{"compound": "In2AlN3", "space_group": "P3m1", "system": "neutral V_In center (site 1 of 2), 24-atom cell", "method": "PBEsol", "calculated gap between filled and empty levels [eV]": 0.000}
{"compound": "Pb3SnS4", "space_group": "P4/mmm", "method": "r²SCAN", "lattice constant a [Å]": 4.199, "lattice constant c [Å]": 11.87}
{"compound": "rutile MgF2", "space_group": "P42/mnm", "system": "Sb substituting for Mg, under -2.4% of biaxial strain in the (001) plane, 1 in 8", "method": "HSE06@PBE", "calculated widest gap near the Fermi level [eV]": 3.279, "calculated gap between filled and empty levels [eV]": 1.872, "net spin moment of the cell [μB]": 1, "largest spin moment on one atom [μB]": 0.329, "measured": "undoped MgF2 (P42/mnm): band gap 12.4 eV (reflectance)"}
{"compound": "ordered Ge0.9375Si0.0625", "space_group": "P3m1", "system": "neutral V_Ge center (site 2 of 15), 48-atom cell", "method": "rev-vdW-DF2", "remark": "doubtful: the moment doesn't fit the electron count, so bands are partly filled on this k-mesh", "net spin moment of the cell [μB]": 0.518, "largest spin moment on one atom [μB]": 0.049}
{"compound": "RuRh5(100)", "space_group": "C2/m", "system": "17.0 Å film", "method": "PET-OMat-S (machine-learned potential)", "surface energy [J/m²]": 2.4}
{"compound": "ZrCoBi", "space_group": "F-43m", "method": "r²SCAN", "lattice constant a [Å]": 6.185, "measured": "a = 6.174 Å (polycrystal, X-ray diffraction)"}
{"compound": "InGaSeTe", "space_group": "P3m1", "system": "sheet, 1 layer", "method": "PET-OMAD-S+D3(BJ) (machine-learned potential)", "formation energy [eV per atom]": -0.2}
{"compound": "ScAlO3", "space_group": "R32", "system": "Zn substituting for Al, 1 in 8", "method": "LDA", "remark": "doubtful: it includes the strain energy of another functional's geometry", "substitution energy [eV]": 6.0}
{"compound": "rock-salt hafnium mononitride(110)", "space_group": "Fm-3m", "system": "12.8 Å film", "method": "PBEsol", "density of states within about 0.2 eV of the Fermi level [states/eV per atom]": 0.487}
{"compound": "RbAg4In6", "space_group": "P-6m2", "system": "Hg_Ag center (9-fold site), 25% Hg", "method": "r²SCAN", "lattice constant a [Å]": 8.340, "lattice constant c [Å]": 4.598, "mean distance from the doped site to its 9 nearest neighbours [Å]": 3.015, "change in volume per atom [%]": 3.648}
{"compound": "ScInN2", "space_group": "P3m1", "method": "PBEsol", "shear modulus (Hill average) [GPa]": 47.16, "Young's modulus (Hill average) [GPa]": 127.2, "elastic constant C11 [GPa]": 225.4, "elastic constant C12 [GPa]": 124.7}
{"compound": "lacunar spinel GaNb4Se8(001)", "system": "5.2 Å film", "method": "PBEsol", "work function [eV]": 4.9}
{"compound": "tetragonal cesium superoxide(100)", "space_group": "I4/mmm", "system": "8.9 Å film", "method": "PBE+D3", "density of states within about 0.2 eV of the Fermi level [states/eV per atom]": 2.213}
{"compound": "half-Heusler ScNiSb(110)", "system": "4.3 Å film", "method": "PBE", "remark": "doubtful: it includes the strain energy of another functional's geometry", "surface energy [J/m²]": 1.3}
{"compound": "Ta2O5", "space_group": "Pmmn", "system": "(010) surface, 6.5 Å film", "method": "r²SCAN", "ionization energy [eV]": 5.9}
{"compound": "ZrMoN2", "space_group": "P-6m2", "method": "PBEsol", "density of states within about 0.2 eV of the Fermi level [states/eV per atom]": 0.261, "shear modulus (Hill average) [GPa]": 178.6, "Young's modulus (Hill average) [GPa]": 445.6, "elastic constant C11 [GPa]": 512.5, "elastic constant C12 [GPa]": 170.0, "elastic constant C13 [GPa]": 169.7}
{"compound": "ordered GaAs0.8Sb0.2(100)", "space_group": "Imm2", "system": "6.1 Å film", "method": "PBEsol", "remark": "doubtful: the gap is so narrow that the bands may be crossed or inverted", "calculated smallest direct gap [eV]": 0.372}
{"compound": "PdZnAl4", "space_group": "R-3m", "system": "neutral Pd vacancy, 24-atom cell", "method": "PBEsol", "density of states within about 0.4 eV of the Fermi level [states/eV per atom]": 0.333}
{"compound": "CsCl-type LaZn", "method": "PBE", "density of states within about 0.4 eV of the Fermi level [states/eV per atom]": 1.002, "shear modulus (Hill average) [GPa]": 24.98, "Young's modulus (Hill average) [GPa]": 63.58, "elastic constant C11 [GPa]": 67.54, "elastic constant C12 [GPa]": 36.18, "elastic constant C44 [GPa]": 34.13}
{"compound": "SnPtSe4", "space_group": "P2_1/m", "system": "freestanding sheet, 1 layer", "method": "HSE06@PBE", "calculated band gap [eV]": 1.8}
{"compound": "PtCuAl4", "space_group": "R-3m", "method": "PBEsol", "density of states within about 0.2 eV of the Fermi level [states/eV per atom]": 0.345}
{"compound": "tetragonal zirconium trialuminide(100)", "system": "6.0 Å film", "method": "PBEsol", "surface energy [J/m²]": 1.9}
{"compound": "WRuO4", "system": "film with its surfaces parallel to the (100) planes, about 10 Å thick ({110} on the underlying tetragonal axes), with S for the outermost O", "method": "r2SCAN+rVV10", "work function [eV]": 5.0}
{"compound": "ordered Hf0.4Zr0.6N", "space_group": "C2/m", "system": "neutral N_i center, 30-atom cell, from the pure elements", "method": "r²SCAN", "remark": "doubtful: it includes the strain energy of another functional's geometry", "formation energy [eV]": 2.4}
{"compound": "ordered NiGe0.5Si0.5", "space_group": "Pmn2_1", "method": "SevenNet-0 (machine-learned potential)", "lowest optical phonon at the zone centre (negative if imaginary) [cm⁻¹]": 91.71}
{"compound": "CeRuPO(100)", "space_group": "P4/nmm", "system": "6.0 Å film", "method": "PBE", "remark": "doubtful", "density of states within about 0.2 eV of the Fermi level [states/eV per atom]": 1.399}
{"compound": "B2 CoAl", "space_group": "Pm-3m", "system": "(110) surface, 10.0 Å film", "method": "PBEsol", "density of states within about 0.2 eV of the Fermi level [states/eV per atom]": 0.593}
{"compound": "beta-tin silicon(001)", "system": "7.2 Å film", "method": "r²SCAN", "remark": "doubtful: it includes the strain energy of another functional's geometry", "surface energy [J/m²]": 1.0, "measured": "Si (Fd-3m): surface energy 1.23 J/m² ({111} implied)"}
{"compound": "La2SO6", "space_group": "C2/c", "system": "(001) surface, 8.1 Å film", "method": "PBE", "remark": "doubtful", "calculated smallest direct gap [eV]": 4.011, "measured": "bulk La2SO6 (monoclinic, C2/c): band gap 5.3 eV"}
{"compound": "ordered AlP0.2As0.8", "space_group": "Cm", "method": "PBE", "remark": "doubtful", "electron effective mass [electron masses]": 0.32}
{"compound": "Pt2LiAg3H4", "space_group": "C2", "method": "PET-OMat-S (machine-learned potential)", "shear modulus (Hill average) [GPa]": 18.01, "Young's modulus (Hill average) [GPa]": 50.21, "highest zone-centre vibration of the computed cell [cm⁻¹]": 1920, "Poisson's ratio (Hill average)": 0.394, "longitudinal speed of sound in a polycrystal [km/s]": 3.169, "transverse speed of sound in a polycrystal [km/s]": 1.326}
{"compound": "tungsten telluride", "system": "neutral Te_W center in a sheet, 36-atom cell", "method": "PBEsol", "ionization energy [eV]": 4.5}